Calculated properties

Calculations on HgMg3Te2Se2 (space group No. 38) with DD-RSH-CAM yield a calculated band gap of 2.1 eV. Calculations on Cd2SnO4 (cadmium stannate) (space group No. 55) (+1.5% uniaxial strain along [001]) with DD-RSH-CAM yield a calculated band gap of 3.0 eV. Calculations on LaYTl2S4 (space group No. 10) with DSH yield a calculated band gap of 2.6 eV. With optB88-vdW, we obtain for BaO2 (barium peroxide) (space group No. 71) a calculated band gap of 1.9 eV. Calculations on Ti3SSe5 (space group No. 156) (at 2 GPa) with DFT (r2SCAN) yield a calculated band gap of 0.0 eV. With evGW0@r2SCAN, we obtain for InCdGaF6 (space group No. 149) a calculated band gap of 5.8 eV. With DD-r2SCANH, we obtain for LuIn3GaN5 (space group No. 160) a calculated band gap of 1.4 eV. With HISS+SOC, we obtain for Cu3AuAl4 (space group P4/mmm) a calculated band gap of 0.0 eV. Calculations on TaMnCoAl (space group F-43m) (at 3 GPa) with WC (remark: doubtful: the gap is so narrow that the bands may be crossed or inverted) yield a calculated band gap of 0.1 eV. Calculations on Pd2PtSn4 (space group C2/m) with DFT (LDA) yield a calculated band gap of 0.0 eV. Calculations on MgSO4 (space group Cmcm) with PBEsol+D3 yield a calculated band gap of 5.7 eV. Calculations on ordered Mg0.8Cd0.2O (space group No. 87) with DD-RSH-CAM yield a calculated band gap of 5.5 eV. Calculations on Sc3Zn2Ga (space group No. 164) (-0.8% biaxial strain in the (0001) plane) with HSEsol+SOC yield a calculated band gap of 0.0 eV. With hybrid DFT (HSE06), we obtain for Hf4Ni4AlGaSb2 (space group I-4) a calculated band gap of 0.6 eV. Calculations on Fr5CuO2Te (space group No. 123) with N12-SX yield a calculated band gap of 1.5 eV. Calculations on ordered Sn0.25Si0.75 (space group No. 156) with HISS+SOC (remark: doubtful) yield a calculated band gap of 0.2 eV. Calculations on BaSr3Cu4Sb4 (space group C2/m) with HISS (remark: doubtful) yield a calculated band gap of 0.6 eV. With DSH, we obtain for SrYAgSe3 (space group No. 12) a calculated band gap of 2.0 eV. Calculations on alpha-AgGaO2 (space group R-3m) (at 2.5 GPa) with hybrid DFT (HSE06) yield a calculated band gap of 2.1 eV. As measured, AgGaO2 (α, R-3m) at ambient pressure has a band gap of 2.4 eV. With HSE12s, we obtain for Mo3SSe3Te2 (space group No. 156) a calculated band gap of 0.0 eV. Calculations on CaBi2 (space group No. 63) with DFT (r2SCAN) yield a calculated band gap of 0.0 eV. In the lab, it shows a band gap of 0 eV (a metal, no gap). With DD-r2SCANH, we obtain for Rb2TiCl2I4 (space group No. 12) a calculated band gap of 2.7 eV. Calculations on Mg2Zn2SeS3 (space group No. 5) with DSH yield a calculated band gap of 4.4 eV. With sX-LDA, we obtain for PbP2Te4 (space group No. 166) (on the lattice of PbAs2Te4) a calculated band gap of 0.4 eV.